Computed values

hexagonal UAu2 (P6/mmm) | GGA-PBEsol (remark: not the ground state) | density of states within about 0.4 eV of the Fermi level: 1.731 states/eV per atom | spin polarisation near the Fermi level: 63.61 % | largest spin moment on one atom: 2.051 μB; vs measured: ordered moment 1 μB (for U, 2 K, magnetometry and neutron diffraction)